Relaxed structures from a DFT study of interstitial Pt in La2O3 (P-3m1)

They can include metastable forms and reference structures, such as a clean host or a free molecule. Learned potentials proposed many of the starting structures, and made any amorphous part.

A periodic cell (24 La, 36 O and 1 Pt atoms, charge -1, net moment 1 μB), relaxed in DD-RSH-CAM with forces of up to 0.10 eV/Å left:
61
Lattice="7.8705 0 -6.1266 -3.9353 6.8161 -6.1266 3.9353 6.8161 6.1266" pbc="T T T"
O 1.931 5.711 -8.152
O 6.031 5.68 -8.137
O 3.976 9.151 -8.057
La 3.943 4.568 -7.58
La 2.05 7.992 -7.554
La 6.057 8.012 -7.551
O 5.503 3.308 -6.236
O 2.009 3.421 -6.057
O 2.026 10.24 -6.096
O 3.991 6.767 -6.035
O 0.031 6.89 -6.045
O 6.008 10.029 -6.012
O 7.81 4.612 -5.134
La 5.87 5.738 -4.652
La 3.996 2.292 -4.599
La 0.076 9.112 -4.627
La 4.005 9.084 -4.566
La 7.911 9.138 -4.632
La 2.048 5.678 -4.549
La -1.799 5.677 -4.414
La 5.952 12.53 -4.403
La 8.073 2.51 -4.242
O 3.989 11.394 -4.011
O 0.123 4.554 -3.905
O 3.996 4.582 -3.883
O 2.052 7.932 -3.95
O 5.923 7.92 -3.937
O 7.951 11.45 -3.859
O 6.043 1.204 -3.843
O -1.865 7.977 -3.793
O 9.469 4.458 -2.899
O 6.189 5.583 -2.252
O 7.788 9.154 -2.263
O 4.098 2.315 -2.177
O 0.13 9.146 -2.239
O 3.994 9.159 -2.184
O 2.011 12.506 -2.167
O 0.024 2.349 -2.13
O 2.067 5.693 -2.042
La -0.087 11.339 -1.733
La 2.16 1.258 -1.534
La 4.118 4.548 -1.497
La 5.94 7.938 -1.511
La 2.034 7.997 -1.507
La 9.74 8.204 -1.504
La 0.12 4.533 -1.405
La 3.911 11.37 -1.438
La 8.067 4.615 -1.151
O 10.197 6.023 -0.705
O 2.341 3.354 -0.069
O 0.146 7.242 -0.072
O 4.082 6.891 -0.027
O 7.638 7.013 0.041
Pt 0.108 0.152 0.066
O 2.154 10.161 0.12
La 2.026 5.67 1.326
La 5.965 5.783 1.561
La 3.975 9.095 1.576
O 4.043 4.65 2.066
O 2.016 7.836 2.286
O 5.95 8.027 2.262

A periodic cell (24 La, 36 O and 1 Pt atoms, charge -2), relaxed in DD-RSH-CAM with forces of up to 0.15 eV/Å left:
61
Lattice="7.8705 0 -6.1266 -3.9353 6.8161 -6.1266 3.9353 6.8161 6.1266" pbc="T T T"
O 5.822 5.682 -8.416
O 3.992 9.024 -8.405
O 1.999 5.708 -8.291
La 1.994 7.983 -7.659
La 5.963 7.951 -7.676
La 3.914 4.575 -7.64
O 2.357 9.925 -6.257
O 7.662 6.767 -6.166
O 2.031 3.51 -6.149
O 5.847 3.513 -6.141
O 3.96 6.759 -6.124
O 5.909 9.767 -6.101
O 0.144 6.86 -5.975
O -3.682 7.031 -5.937
La 0.087 9.051 -4.663
La 3.838 2.314 -4.574
La 7.913 2.276 -4.636
La 5.893 5.647 -4.561
La 1.955 5.692 -4.584
La -1.923 5.778 -4.623
La 3.983 9.078 -4.644
La 5.852 12.605 -4.622
La 7.719 9.034 -4.548
O 7.832 11.384 -4.196
O 5.844 1.204 -3.995
O 0.01 4.551 -3.963
O -1.836 8.014 -3.951
O 3.93 11.424 -4.033
O 3.908 4.588 -3.93
O 7.972 4.635 -3.892
O 2.011 7.946 -3.91
O 5.863 7.84 -3.833
O -0.243 2.317 -2.2
O 7.834 9.139 -2.177
O 3.948 9.198 -2.248
O 0.067 9.282 -2.224
O 3.894 2.285 -2.058
O 5.915 5.604 -2.061
O 1.939 5.716 -2.003
O 2.107 12.492 -2.009
La -0.109 4.519 -1.579
La 2.046 8.076 -1.565
La 1.775 1.17 -1.528
La 7.86 4.416 -1.48
La 3.934 4.543 -1.482
La 9.723 7.938 -1.475
La 3.988 11.381 -1.512
La 5.844 7.961 -1.445
La 0.066 11.278 -1.028
O 9.686 5.636 -0.82
O 3.89 7.205 -0.167
O 1.538 3.326 -0.115
O 2.07 10.213 -0.032
O 7.494 7.132 0.164
O 4.004 4.45 0.858
La 1.819 5.658 1.019
La 3.77 9.017 1.548
La 5.88 5.797 1.567
O 1.73 7.918 1.998
O 5.833 8.087 2.252
Pt 3.449 6.136 3.093

A periodic cell (24 La and 36 O atoms), relaxed in DD-RSH-CAM:
60
Lattice="7.8705 0 -6.1266 -3.9353 6.8161 -6.1266 3.9353 6.8161 6.1266" pbc="T T T"
O 1.965 5.659 -8.333
O 5.899 5.657 -8.332
O 3.931 9.067 -8.341
La 3.932 4.519 -7.684
La 1.967 7.928 -7.686
La 5.896 7.933 -7.683
O 5.896 3.379 -6.173
O -0.004 6.798 -6.165
O 3.925 6.804 -6.164
O 5.874 10.199 -6.156
La 3.932 2.254 -4.641
La 7.868 2.252 -4.639
La -1.976 5.659 -4.64
La 1.963 5.662 -4.64
La 5.901 5.665 -4.638
La -0.008 9.069 -4.64
La 3.931 9.072 -4.642
La 7.867 9.064 -4.641
La 5.896 12.472 -4.638
O 5.899 1.114 -3.993
O -0.006 4.524 -3.988
O 3.932 4.526 -3.995
O 7.867 4.527 -3.994
O -1.972 7.929 -3.99
O 1.96 7.931 -3.987
O 5.898 7.931 -3.987
O 3.934 11.34 -3.98
O 7.865 11.335 -3.989
O 0.002 2.255 -2.207
O 3.937 2.256 -2.209
O 1.962 5.66 -2.206
O 5.897 5.662 -2.213
O 9.837 5.66 -2.21
O -0.009 9.072 -2.207
O 3.929 9.068 -2.203
O 7.867 9.064 -2.207
O 1.967 12.479 -2.209
La 1.972 1.114 -1.556
La -0.006 4.525 -1.56
La 3.932 4.53 -1.559
La 7.864 4.522 -1.557
La 1.959 7.936 -1.559
La 5.895 7.931 -1.557
La 9.839 7.934 -1.558
La 0.004 11.347 -1.559
La 3.932 11.339 -1.554
O 1.981 3.386 -0.025
O 5.913 3.395 -0.034
O -0.009 6.809 -0.035
O 3.942 6.795 -0.037
O 7.863 6.779 -0.03
O 1.954 10.21 -0.041
O 5.894 10.204 -0.035
O 0.007 13.605 -0.039
La 1.968 5.657 1.49
La 5.905 5.659 1.484
La 3.939 9.069 1.487
O 3.935 4.524 2.138
O 1.968 7.935 2.133
O 5.903 7.934 2.138

A periodic cell (24 La, 36 O and 1 Pt atoms, charge -1, net moment 1 μB), relaxed in HSE06:
61
Lattice="7.8705 0 -6.1266 -3.9353 6.8161 -6.1266 3.9353 6.8161 6.1266" pbc="T T T"
O 1.932 5.711 -8.143
O 6.029 5.683 -8.142
O 3.973 9.151 -8.051
La 3.947 4.571 -7.575
La 2.047 7.992 -7.541
La 6.054 8.011 -7.55
O 5.518 3.313 -6.233
O 2.009 3.423 -6.06
O 2.024 10.247 -6.091
O 3.989 6.771 -6.039
O 0.033 6.883 -6.048
O 6.007 10.037 -6.012
O 7.809 4.619 -5.138
La 5.869 5.74 -4.658
La 3.999 2.298 -4.597
La 2.047 5.68 -4.559
La 0.072 9.112 -4.635
La 4.004 9.087 -4.572
La 7.914 9.137 -4.638
La -1.808 5.681 -4.432
La 5.95 12.533 -4.398
La 8.066 2.519 -4.243
O 2.051 7.936 -3.953
O 3.987 11.39 -4.001
O 0.119 4.554 -3.913
O 3.996 4.586 -3.881
O 5.923 7.922 -3.941
O 7.95 11.445 -3.861
O 6.045 1.211 -3.839
O -1.876 7.98 -3.8
O 9.471 4.439 -2.898
O 6.191 5.58 -2.252
O 7.786 9.158 -2.265
O 4.093 2.313 -2.171
O 0.13 9.138 -2.244
O 3.993 9.157 -2.18
O 2.013 12.499 -2.159
O 0.023 2.348 -2.131
O 2.07 5.693 -2.048
La -0.076 11.328 -1.723
La 2.151 1.249 -1.526
La 4.116 4.55 -1.488
La 5.941 7.936 -1.512
La 2.034 7.994 -1.504
La 9.738 8.21 -1.504
La 0.121 4.539 -1.412
La 3.914 11.366 -1.427
La 8.065 4.614 -1.146
O 10.205 6.024 -0.708
O 2.333 3.356 -0.068
O 0.14 7.232 -0.074
O 4.085 6.884 -0.027
O 7.652 7.015 0.043
Pt 0.11 0.158 0.073
O 2.141 10.162 0.116
La 2.033 5.663 1.326
La 5.971 5.785 1.56
La 3.98 9.094 1.568
O 4.051 4.646 2.067
O 2.019 7.833 2.28
O 5.953 8.029 2.261

A periodic cell (24 La, 36 O and 1 Pt atoms, charge -1, atomic moments summing to 0.8 μB), relaxed in r2SCAN:
61
Lattice="7.8705 0 -6.1266 -3.9353 6.8161 -6.1266 3.9353 6.8161 6.1266" pbc="T T T"
O 3.968 6.83 -12.196
O 2.024 5.767 -8.357
O 5.902 5.743 -8.256
O 3.905 9.099 -8.322
La 1.857 7.981 -7.835
La 3.927 4.596 -7.641
La 5.825 7.985 -7.534
O 6.033 3.443 -6.159
O 2.02 3.812 -6.181
O 4.032 6.888 -6.052
O 0.009 6.635 -6.033
O 5.925 10.267 -6.04
Pt 2.168 10.376 -6.018
La 3.971 2.349 -4.876
La 1.982 5.766 -4.654
La 7.86 2.336 -4.592
La -1.939 5.699 -4.55
La 5.977 5.693 -4.626
La 7.925 9.095 -4.599
La 5.916 12.501 -4.65
La 4.09 9.064 -4.407
La 0.019 9.081 -4.297
O 5.9 1.187 -4.067
O 3.985 4.574 -4.033
O -0.004 4.556 -3.912
O 7.938 4.598 -3.925
O 6.038 7.942 -3.906
O -1.98 7.988 -3.923
O 7.901 11.344 -3.94
O 2.037 8.021 -3.789
O 3.979 11.395 -3.79
O 3.581 1.965 -2.712
O 0.197 2.198 -2.254
O 1.907 5.699 -2.25
O 5.923 5.674 -2.199
O 10.012 5.73 -2.199
O 7.933 9.1 -2.059
O 2.014 12.71 -2.071
O 4.051 9.052 -1.971
O -0.006 9.109 -1.896
La 3.844 4.589 -1.65
La 8.059 4.653 -1.574
La 0.006 4.537 -1.498
La 9.968 7.963 -1.533
La 2.01 7.9 -1.4
La 5.992 7.853 -1.402
La 0.116 11.435 -1.401
La 4.006 11.409 -1.426
La 2.121 1.284 -1.136
O 4.357 2.609 -0.421
O 3.699 6.558 -0.136
O 8.15 6.739 -0.129
O 1.712 3.528 0.019
O 0.051 6.786 0.055
O 2.047 10.319 0.056
O 5.848 8.015 1.085
La 2.055 5.669 1.482
La 3.935 9.201 1.474
La 5.964 5.841 1.733
O 2.028 7.995 2.144
O 4.045 4.563 2.328

A periodic cell (24 La, 36 O and 1 Pt atoms, charge -1, atomic moments summing to 0.8 μB), relaxed in r2SCAN:
61
Lattice="7.8705 0 -6.1266 -3.9353 6.8161 -6.1266 3.9353 6.8161 6.1266" pbc="T T T"
O 1.9 5.627 -8.329
O 5.854 5.651 -8.221
O 3.94 9.035 -8.186
La 1.978 7.888 -7.662
La 3.861 4.528 -7.634
La 5.866 7.875 -7.374
O 5.803 3.337 -6.203
O 7.818 6.409 -6.073
O 0.257 6.696 -6.145
O 3.804 6.778 -6.096
O 5.619 10.302 -5.997
O -2.389 7.618 -5.704
La -0.154 8.942 -4.992
La 4.014 2.238 -4.72
La 7.782 9.191 -4.729
La 5.911 5.626 -4.612
La 1.96 5.688 -4.627
La 3.804 9.077 -4.593
La 5.716 12.39 -4.554
La -1.875 5.638 -4.478
La 7.982 2.244 -4.417
O 5.842 7.942 -4.07
O 3.934 4.48 -3.996
O 5.934 1.127 -3.93
O 0.06 4.524 -3.874
O 7.814 4.457 -3.895
O 1.767 8.027 -3.874
O 3.764 11.311 -3.928
O 7.852 11.367 -3.931
O -1.611 8.265 -3.41
O -0.071 2.201 -2.338
O 9.794 5.643 -2.337
O 1.857 12.476 -2.328
O 3.947 2.235 -2.2
O 1.972 5.67 -2.213
O 5.87 5.698 -2.187
O 7.737 9.097 -2.22
O 3.877 9.046 -2.144
La 1.948 1.142 -1.83
La 9.682 7.972 -1.719
La -0.062 11.199 -1.731
La 3.906 4.525 -1.578
La -0.013 4.455 -1.471
La 7.854 4.54 -1.476
La 1.97 7.842 -1.478
La 5.849 7.945 -1.53
La 3.848 11.372 -1.482
O 0.053 9.026 -1.069
O 5.869 3.394 -0.057
O 1.96 3.589 -0.093
O 3.857 6.722 -0.058
Pt 11.607 6.667 -0.109
O 7.848 6.774 -0.088
O 5.852 10.254 -0.056
O 2.209 10.482 0.135
La 1.897 5.631 1.425
La 5.789 5.602 1.402
La 3.893 9.139 1.399
O 5.909 7.928 1.896
O 1.85 7.989 1.971
O 3.89 4.331 2.072
